* CsCl-type CoAl: r2SCAN mean atomic volume 11.2 A^3/atom
* gallium indium nitride (GaInN2) [P3m1], at 0.5 GPa: PBE mean atomic volume 13.9 A^3/atom
* zirconium platinum silicide (ZrPtSi) [P4222], uniaxially strained by +1% along [100]: PBEsol mean atomic volume 19.0 A^3/atom; vs experimental value: unstrained ZrPtSi (Pnma): volume = 16.17 Å³/atom (295 K, diffraction)
* Na6Cr2O8BrCl [P4mm]: LDA mean atomic volume 15.1 A^3/atom
* MgCo6Si4Ge2 [P3m1]: SevenNet-l3i5 (machine-learned potential) mean atomic volume 12.4 A^3/atom
* Zr2PtNi [P4/mmm]: EAM (force field) (remark: doubtful: it relaxed to a cell whose proportions differ from the given one's by over 8%) mean atomic volume 17.7 A^3/atom
* Si5C4Ge [Cm], uniaxially strained by -0.5% along [100]: PBEsol mean atomic volume 11.9 A^3/atom
* HfTiN2 [P4/mmm], +1% biaxial strain in the (001) plane: PET-OMAD-S (machine-learned potential) mean atomic volume 10.6 A^3/atom
* silicon-II: PBE mean atomic volume 15.3 A^3/atom; vs experimental value: Si (Fd-3m): volume = 20.02 Å³/atom (298 K, diffraction)
* GeIn [Pm-3m]: SevenNet-0 (machine-learned potential) mean atomic volume 23.4 A^3/atom
* Fe3CoPt4Ni4 intermetallic [Pmm2]: PBE mean atomic volume 12.9 A^3/atom
* manganese rhenium sulfide (MnReS4) [P-1], uniaxially strained by -2.25% along [001]: PBE+D3(BJ) mean atomic volume 16.6 A^3/atom
* indium gallium arsenide (In2GaAs3) [I-4m2]: r2SCAN mean atomic volume 26.5 A^3/atom
* sodium lithium fluoride (NaLi2F3) [Immm], at 1.5 GPa: SevenNet-l3i5 (machine-learned potential) mean atomic volume 9.8 A^3/atom
* tetragonal LaC2 [I4/mmm]: r2SCAN+D4 mean atomic volume 16.9 A^3/atom; vs experimental value: volume = 16.95 Å³/atom (diffraction)
* BiNbBr8 [C2/m], +0.75% biaxial strain in the (001) plane: PET-OMat-S+D3(BJ) (machine-learned potential) mean atomic volume 32.8 A^3/atom
* delta-titanium hydride: PBEsol mean atomic volume 7.0 A^3/atom; vs experimental value: volume = 7.42 Å³/atom (diffraction)
* Ba2ZrSnSe6 [P4/mmm]: PBEsol mean atomic volume 28.9 A^3/atom
* magnesium zinc sulfide (MgZn2S3) [P3m1]: LDA mean atomic volume 19.7 A^3/atom
* magnesium copper oxide (MgCuO2) [P3m1]: PBE mean atomic volume 12.0 A^3/atom
* tungsten trisulfide (WS3) [Pm-3m]: LDA mean atomic volume 24.4 A^3/atom
* Ru9Rh [P-6m2], -1.2% biaxial strain in the (0001) plane: r2SCAN mean atomic volume 13.3 A^3/atom
* Ti2CN [R-3m], at 7.5 GPa: GFN1-xTB (tight binding) mean atomic volume 9.2 A^3/atom
* MgPtAgGa intermetallic [F-43m]: TPSS mean atomic volume 16.2 A^3/atom
* lanthanum lead hafnium oxide (La2PbHfO6) [R-3], at 6 GPa: PBEsol mean atomic volume 15.0 A^3/atom
* Zn5S3Se2 [R3m]: PET-MAD-S 1.6+D3(BJ) (machine-learned potential) mean atomic volume 20.5 A^3/atom
* pyrochlore Os2Bi2O7: PBEsol mean atomic volume 12.6 A^3/atom
* TaSi2C3 [P3m1]: SevenNet-0 (machine-learned potential) mean atomic volume 11.7 A^3/atom
* ScB3N4 [C2/m]: rev-vdW-DF2 mean atomic volume 10.0 A^3/atom
* sodium bismuth sulfide (NaBiS2) [R-3m], (0001) biaxial strain, ε = -1%: PET-OMAD-S (machine-learned potential) mean atomic volume 23.2 A^3/atom
* alpha-cesium lead bromide: r2SCAN mean atomic volume 41.7 A^3/atom; vs experimental value: volume = 40.45 Å³/atom (diffraction)
* Bi3TeSe2 [P-3m1], -1.5% biaxial strain in the (0001) plane: PET-OMat-S+D3(BJ) (machine-learned potential) mean atomic volume 30.5 A^3/atom